DFT results

## NbW3S7Se in #6, +1% biaxial strain parallel to (001)
PBE+D3(BJ) results
a: 5.614 angstrom
cell parameter along the b axis: 3.239 angstrom
lattice constant c: 12.03 angstrom
mass per unit volume: 7.195 g/cm3
average distance from each atom to its closest neighbor: 2.428 angstrom
shortest W nearest-neighbour distance: 2.409 angstrom

## ordered PtGe0.5Si0.5 in #26, +1.5% biaxial strain parallel to (001)
DFT (PBE) results
a: 3.742 angstrom
cell parameter along the b axis: 6.206 angstrom
lattice constant c: 5.657 angstrom
mass per unit volume: 12.41 g/cm3
average distance from each atom to its closest neighbor: 2.456 angstrom
shortest Pt nearest-neighbour distance: 2.405 angstrom

## ordered Hf0.5Zr0.5O2 in #4, -1.6% biaxial strain parallel to (100)
DFT (PBE) results
a: 5.226 angstrom
cell parameter along the b axis: 5.134 angstrom
lattice constant c: 5.266 angstrom
mass per unit volume: 7.957 g/cm3
average distance from each atom to its closest neighbor: 2.078 angstrom
shortest Hf nearest-neighbour distance: 2.039 angstrom

## MnFe2Pd2Ni7 in #25, +0.8% strain applied along the [010] axis
DFT (PBE) results
a: 3.612 angstrom
cell parameter along the b axis: 3.683 angstrom
lattice constant c: 10.90 angstrom
mass per unit volume: 9.047 g/cm3
average distance from each atom to its closest neighbor: 2.532 angstrom
shortest Fe nearest-neighbour distance: 2.465 angstrom

## Ni2InSb in #31
DFT (PBE) results
a: 3.814 angstrom
cell parameter along the b axis: 6.149 angstrom
lattice constant c: 5.812 angstrom
mass per unit volume: 8.623 g/cm3
average distance from each atom to its closest neighbor: 2.574 angstrom
shortest Ni nearest-neighbour distance: 2.509 angstrom

## Mg10GaBi in #5
DFT (PBE) results
remark: doubtful: the k-mesh, or the interpolation on it, may be too coarse
a: 10.83 angstrom
lattice constant c: 9.672 angstrom
conventional-cell β: 106.6 deg

## PbCl2, ultrathin sheet
DFT (PBEsol) results
a: 4.289 angstrom
average distance from each atom to its closest neighbor: 2.896 angstrom
thickness excluding van der Waals radii: 3.005 angstrom
shortest Cl nearest-neighbour distance: 2.896 angstrom
longest Cl bond length in the first coordination shell: 2.896 angstrom

## Ta3CN2 in Amm2, +2.25% uniaxial strain along [010]
DFT (PBEsol) results
a: 5.804 angstrom
cell parameter along the b axis: 9.198 angstrom
lattice constant c: 5.206 angstrom
mass per unit volume: 13.93 g/cm3
average distance from each atom to its closest neighbor: 2.086 angstrom
shortest N nearest-neighbour distance: 2.033 angstrom

## AgCrS2 in #160
DFT (PBEsol) results
a: 3.476 angstrom
lattice constant c: 20.00 angstrom
mass per unit volume: 5.334 g/cm3
average distance from each atom to its closest neighbor: 2.374 angstrom
expt.: a = 3.499, c = 20.549 Å (trigonal layered R3m, ceramic, 300 K, powder XRD)

## TiNbCSi in #160
DFT (PBEsol) results
a: 3.049 angstrom
lattice constant c: 19.84 angstrom
mass per unit volume: 5.641 g/cm3
average distance from each atom to its closest neighbor: 2.270 angstrom

## orthorhombic Ag2SO4 in Fddd, -2% biaxial strain in the (100) plane
DFT (r2SCAN) results
a: 5.748 angstrom
cell parameter along the b axis: 10.75 angstrom
lattice constant c: 12.27 angstrom
mass per unit volume: 5.463 g/cm3
average distance from each atom to its closest neighbor: 1.719 angstrom
shortest S nearest-neighbour distance: 1.483 angstrom
expt.: Ag2SO4 (Fddd): a = 5.796, b = 10.224, c = 12.667 Å (diffraction, on the paper's own axes); unstrained Ag2SO4 (Fddd): density 5450 kg/m³ (302 K)

## MnC2O6 in #14, -2.4% biaxial strain parallel to (001)
r²SCAN+D3(BJ) results
a: 4.593 angstrom
cell parameter along the b axis: 6.552 angstrom
lattice constant c: 7.852 angstrom
mass per unit volume: 2.490 g/cm3
average distance from each atom to its closest neighbor: 1.351 angstrom
shortest O nearest-neighbour distance: 1.266 angstrom

## ZrOSe in #198
DFT (PBEsol) results
a: 5.795 angstrom
mass per unit volume: 6.354 g/cm3
average distance from each atom to its closest neighbor: 2.287 angstrom

## Ge5SiN8 in I-4, +1.5% biaxial strain in the (001) plane
DFT (PBE) results
a: 6.935 angstrom
lattice constant c: 6.659 angstrom
mass per unit volume: 5.219 g/cm3
average distance from each atom to its closest neighbor: 1.825 angstrom
shortest Si nearest-neighbour distance: 1.770 angstrom
longest Si bond length in the first coordination shell: 1.770 angstrom

## Ga2PI in #156
rVV10 results
a: 3.967 angstrom
lattice constant c: 36.13 angstrom
mass per unit volume: 4.010 g/cm3
average distance from each atom to its closest neighbor: 2.633 angstrom

## Sc4PdGe8 in #25, P = 5 GPa
DFT (PBEsol) results
a: 3.764 angstrom
cell parameter along the b axis: 3.792 angstrom
lattice constant c: 15.43 angstrom
mass per unit volume: 6.540 g/cm3
average distance from each atom to its closest neighbor: 2.593 angstrom
Sc-site bond distance averaged over the first neighbor shell: 2.935 angstrom

## ordered Sn0.625Ge0.375O in #8
rVV10 results
a: 5.412 angstrom
cell parameter along the b axis: 5.402 angstrom
lattice constant c: 19.08 angstrom
mass per unit volume: 5.594 g/cm3
average distance from each atom to its closest neighbor: 2.118 angstrom
conventional-cell β: 90.05 deg

## B1 PbSe, P = 2 GPa
DFT (r2SCAN) results
a: 6.106 angstrom
mass per unit volume: 8.351 g/cm3
average distance from each atom to its closest neighbor: 3.053 angstrom
shortest Pb nearest-neighbour distance: 3.053 angstrom
longest Pb bond length in the first coordination shell: 3.053 angstrom
relative volume variation: -3.505 %
expt.: PbSe (Fm-3m) at ambient pressure: a = 6.14 Å (powder, X-ray diffraction); PbSe (cubic, Fm-3m) at ambient pressure: density 8.15 g/cm³

## YIn2N3 in #15
DFT (r2SCAN) results
a: 5.745 angstrom
cell parameter along the b axis: 10.13 angstrom
lattice constant c: 5.806 angstrom
mass per unit volume: 7.471 g/cm3
average distance from each atom to its closest neighbor: 2.320 angstrom
conventional-cell β: 108.4 deg

## Ge3Si3N8 in C2, +2% biaxial strain in the (010) plane
DFT (PBE) results
a: 9.622 angstrom
cell parameter along the b axis: 6.550 angstrom
lattice constant c: 6.753 angstrom
mass per unit volume: 4.527 g/cm3
average distance from each atom to its closest neighbor: 1.783 angstrom
shortest Si nearest-neighbour distance: 1.749 angstrom

## Bi2O2Se in I4/mmm
DFT (LDA) results
a: 3.847 angstrom
lattice constant c: 12.04 angstrom
mass per unit volume: 9.855 g/cm3
average distance from each atom to its closest neighbor: 2.487 angstrom
expt.: a = 3.88, c = 12.16 Å (tetragonal layered)

## ordered Ga0.5Al0.5P in #160, +3% biaxial strain parallel to (11-20)
DFT (PBE) results
a: 3.968 angstrom
lattice constant c: 78.55 angstrom
mass per unit volume: 3.020 g/cm3
average distance from each atom to its closest neighbor: 2.402 angstrom
shortest P nearest-neighbour distance: 2.400 angstrom
longest P bond length in the first coordination shell: 2.447 angstrom

## HfMoSeTe3 in #156, +2% biaxial strain parallel to (0001)
rev-vdW-DF2 results
a: 3.717 angstrom
lattice constant c: 13.50 angstrom
mass per unit volume: 7.569 g/cm3
average distance from each atom to its closest neighbor: 2.758 angstrom
shortest Hf nearest-neighbour distance: 2.673 angstrom
longest Hf bond length in the first coordination shell: 2.897 angstrom

## Al2PAs in P-4m2, -2.4% biaxial strain in the (001) plane
DFT (PBE) results
a: 3.877 angstrom
lattice constant c: 5.742 angstrom
mass per unit volume: 3.075 g/cm3
average distance from each atom to its closest neighbor: 2.397 angstrom
shortest As nearest-neighbour distance: 2.443 angstrom
longest As bond length in the first coordination shell: 2.443 angstrom